Task: estimate the HSE result for Mg2Li2SbP (space group P4mm).
Answer: calculated Eg 1.3 eV

Q: What does DFT-LDA give for Bi2Pt2Pd (space group R-3m)?
A: The mean atomic volume is 21 Å^3/atom.

Task: estimate the GGA-PBEsol result for InPt3 (space group Cmmm).
Answer: mean atomic volume 16 Å^3/atom
Experimentally, InPt3 (Pm-3m) has a volume of 15.86 Å³/atom (diffraction).

Q: What does GGA-PBEsol give for TiPdRhGa (space group I-4m2)?
A: The mean atomic volume is 14 Å^3/atom.

Q: What does PBEsol+DMFT give for Hf2NbC3 (space group P-3m1) (-0.8% uniaxial strain along [0001])?
A: The calculated Eg is 0.0 eV.

Q: What does GGA-PBEsol give for NbWMoC3 (space group Cm)?
A: The lowest zone-center optical phonon frequency (negative if imaginary) is 193.7 cm⁻¹, the e-ph coupling constant is 0.439 and the conduction-electron mean free path at 300 K is 5.607 nm.

Q: What does DFT-LDA give for KCaIrH6 (space group F-43m) (remark: without LO-TO splitting)?
A: The ω_max(Γ) is 2025 cm⁻¹.

Task: estimate the HSE result for NaAgPtH6 (space group P312).
Answer: density ρ 5.242 g/cc, average nearest-neighbor distance 1.776 Å, unit cell dimension a 5.017 Å, lattice parameter c 4.823 Å and average distance from the H site to the atoms in its nearest-neighbour shell 1.644 Å